At the r2SCAN meta-GGA level, the Ca-Hf-Nb-Ir compound Ca2HfNb3Ir4 (#21) (at 2 GPa) shows a unit cell dimension a of 6.289 Å, a lattice parameter b of 10.44 Å, a cell length c of 6.290 Å, a theoretical density of 10.51 g/cm^3, a mean nearest-neighbour (NN) spacing of 2.724 Å and a minimum distance from Hf to its nearest neighbors of 2.637 Å.
According to HSE06 hybrid DFT, Cu2CdGeS2Se2 (C2) has a unit cell dimension a of 12.18 Å, a lattice parameter b of 5.650 Å, a cell length c of 5.664 Å, a theoretical density of 5.105 g/cm^3, a mean nearest-neighbour (NN) spacing of 2.336 Å and a conventional-cell β of 117.0 degrees.
At the r2SCAN meta-GGA level, the lanthanum rhodium oxide LaRh2O6 (#162) shows a unit cell dimension a of 5.193 Å, a cell length c of 5.137 Å, a theoretical density of 6.100 g/cm^3, a mean nearest-neighbour (NN) spacing of 2.017 Å, a minimum distance from La to its nearest neighbors of 2.430 Å and a largest La–ligand distance in the first coordination shell of 2.430 Å.
At the r2SCAN meta-GGA level, CaGe2P2 (R-3m) (-1.6% biaxial strain in the (0001) plane) shows a unit cell dimension a of 3.759 Å, a cell length c of 24.85 Å, a theoretical density of 4.051 g/cm^3, a mean nearest-neighbour (NN) spacing of 2.556 Å, a minimum distance from Ca to its nearest neighbors of 2.896 Å and a largest Ca–ligand distance in the first coordination shell of 2.896 Å.
At the r2SCAN+D3(BJ) level, S2TeZr (#6) (+2% biaxial strain in the (001) plane) shows a unit cell dimension a of 5.593 Å, a lattice parameter b of 3.834 Å, a cell length c of 9.256 Å, a theoretical density of 4.767 g/cm^3, a mean nearest-neighbour (NN) spacing of 2.479 Å and a minimum distance from S to its nearest neighbors of 2.059 Å.
At the r2SCAN meta-GGA level, the Ba-Ir-Ni-Zn compound Ba2IrNiZn6 (#166) (+1% uniaxial strain along [1-100]) shows a unit cell dimension a of 6.716 Å, a cell length c of 16.72 Å, a theoretical density of 7.049 g/cm^3, a mean nearest-neighbour (NN) spacing of 2.565 Å, a minimum distance from Ni to its nearest neighbors of 2.353 Å and a largest Ni–ligand distance in the first coordination shell of 2.357 Å.
At the r2SCAN meta-GGA level, the Ti-Pt-Al compound TiPt2Al (#225) shows a unit cell dimension a of 6.241 Å, a theoretical density of 12.70 g/cm^3 and a mean nearest-neighbour (NN) spacing of 2.703 Å.
According to GGA-PBEsol, the barium bismuth phosphide Ba3Bi2P4 (#15) has a unit cell dimension a of 13.94 Å, a lattice parameter b of 12.14 Å, a cell length c of 6.660 Å, a theoretical density of 5.618 g/cm^3, a mean nearest-neighbour (NN) spacing of 2.803 Å and a conventional-cell β of 91.17 degrees.
At the GGA-PBEsol level, Sc4Co2PdZn (R-3m) (no spin) shows a unit cell dimension a of 4.493 Å, a cell length c of 22.10 Å, a theoretical density of 6.053 g/cm^3 and a mean nearest-neighbour (NN) spacing of 2.750 Å.
At the r2SCAN meta-GGA level, the calcium gold silicide CaAu5Si2 (#71) shows a unit cell dimension a of 4.260 Å, a lattice parameter b of 7.138 Å, a cell length c of 10.02 Å, a theoretical density of 11.79 g/cm^3 and a mean nearest-neighbour (NN) spacing of 2.508 Å.
According to r2SCAN+D3(BJ), C6H8Cl6Cu2N4 (#2) (-2.4% biaxial strain in the (001) plane) (remark: not the ground state) has a unit cell dimension a of 3.718 Å, a lattice parameter b of 8.928 Å, a cell length c of 10.85 Å, a theoretical density of 2.455 g/cm^3, a mean nearest-neighbour (NN) spacing of 1.427 Å and a minimum distance from Cl to its nearest neighbors of 2.035 Å. Experimentally, C6H8Cl6Cu2N4 (P-1) has a = 3.878, b = 9.271, c = 10.716 Å (single crystal, 293 K, single-crystal X-ray diffraction, on the paper's own axes).
At the r2SCAN meta-GGA level, the Y-Sc-Ni-Zn compound Y5ScNi2Zn4 (#12) shows a unit cell dimension a of 9.917 Å, a lattice parameter b of 6.934 Å, a cell length c of 7.640 Å, a theoretical density of 5.801 g/cm^3, a mean nearest-neighbour (NN) spacing of 2.911 Å and a conventional-cell β of 108.9 degrees.
At the r2SCAN meta-GGA level, the Ba-Mg-Au compound BaMg2Au2 (#139) shows a unit cell dimension a of 4.461 Å, a cell length c of 12.66 Å, a theoretical density of 7.645 g/cm^3, a mean nearest-neighbour (NN) spacing of 2.913 Å, a minimum distance from Au to its nearest neighbors of 2.765 Å and a largest Au–ligand distance in the first coordination shell of 3.060 Å.
According to r2SCAN meta-GGA, Pb3Hg2S4Te (R3m) (at 4 GPa) has a unit cell dimension a of 4.110 Å, a cell length c of 49.82 Å, a theoretical density of 8.741 g/cm^3, a mean nearest-neighbour (NN) spacing of 2.864 Å, a minimum distance from Hg to its nearest neighbors of 2.778 Å and a largest Hg–ligand distance in the first coordination shell of 2.965 Å.
According to HSE06 hybrid DFT, the barium gallium oxide BaGa4O7 (#31) (+1% biaxial strain in the (001) plane) has a unit cell dimension a of 13.40 Å, a lattice parameter b of 5.358 Å, a cell length c of 5.035 Å, a theoretical density of 4.854 g/cm^3, a mean nearest-neighbour (NN) spacing of 1.884 Å and a minimum distance from O to its nearest neighbors of 1.811 Å.
At the GGA-PBEsol level, the Fe-Co-Pt-Ni compound FeCo3Pt2Ni2 (#115) (at 4 GPa) shows a unit cell dimension a of 3.611 Å, a cell length c of 7.143 Å, a theoretical density of 13.19 g/cm^3, a mean nearest-neighbour (NN) spacing of 2.530 Å and an average distance from the Fe site to its 12 nearest neighbors of 2.552 Å.
At the r2SCAN meta-GGA level, the Zr-Sc-Ga compound ZrScGa4 (#191) shows a unit cell dimension a of 4.257 Å, a cell length c of 6.647 Å, a theoretical density of 6.606 g/cm^3 and a mean nearest-neighbour (NN) spacing of 2.628 Å.
At the r2SCAN meta-GGA level, Cs2PdTeO6 (P-3m1) shows a unit cell dimension a of 6.440 Å, a cell length c of 5.350 Å, a theoretical density of 5.149 g/cm^3 and a mean nearest-neighbour (NN) spacing of 2.219 Å.
At the r2SCAN meta-GGA level, the W-Co-Ni compound WCo2Ni (#123) (+2.4% uniaxial strain along [001]) shows a unit cell dimension a of 3.596 Å, a cell length c of 3.553 Å, a theoretical density of 13.03 g/cm^3, a mean nearest-neighbour (NN) spacing of 2.527 Å, a minimum distance from Ni to its nearest neighbors of 2.527 Å and a largest Ni–ligand distance in the first coordination shell of 2.543 Å.
According to r2SCAN meta-GGA, the Hf-Ni-Cu-Al compound Hf2Ni3CuAl2 (#156) (at 3 GPa) has a unit cell dimension a of 4.058 Å, a cell length c of 7.906 Å, a theoretical density of 9.583 g/cm^3, a mean nearest-neighbour (NN) spacing of 2.475 Å, a minimum distance from Al to its nearest neighbors of 2.400 Å and a largest Al–ligand distance in the first coordination shell of 2.471 Å.
At the HSE06 hybrid DFT level, ordered In0.4Ga0.6P (#8) shows a unit cell dimension a of 13.19 Å, a lattice parameter b of 3.974 Å, a cell length c of 9.773 Å, a theoretical density of 4.413 g/cm^3, a mean nearest-neighbour (NN) spacing of 2.401 Å and a conventional-cell β of 119.2 degrees.
According to r2SCAN meta-GGA, the Sc-Pt-Cd compound ScPt2Cd (#123) (at 20 GPa) has a unit cell dimension a of 3.307 Å, a cell length c of 5.748 Å, a theoretical density of 14.46 g/cm^3, a mean nearest-neighbour (NN) spacing of 2.741 Å, a minimum distance from Pt to its nearest neighbors of 2.737 Å and a largest Pt–ligand distance in the first coordination shell of 2.906 Å.
At the GGA-PBEsol level, L10 FeNi (at 4 GPa) shows a unit cell dimension a of 2.449 Å, a cell length c of 3.518 Å, a theoretical density of 9.018 g/cm^3, a mean nearest-neighbour (NN) spacing of 2.449 Å, a minimum distance from Fe to its nearest neighbors of 2.449 Å and a largest Fe–ligand distance in the first coordination shell of 2.468 Å. Measurements on FeNi (tetrataenite, P4/mmm) at ambient pressure find a density of 8.28 g/cm³. Measurements on FeNi (tetrataenite, tetraauricupride type, P4/mmm) at ambient pressure find a = 2.533, c = 3.582 Å (primitive tetragonal cell, Z=1).
At the HSE06 hybrid DFT level, the beryllium arsenide BeAs2 (#15) (-0.8% biaxial strain in the (001) plane) shows a unit cell dimension a of 10.57 Å, a lattice parameter b of 10.57 Å, a cell length c of 8.393 Å, a theoretical density of 4.745 g/cm^3, a mean nearest-neighbour (NN) spacing of 2.220 Å and a minimum distance from As to its nearest neighbors of 2.195 Å.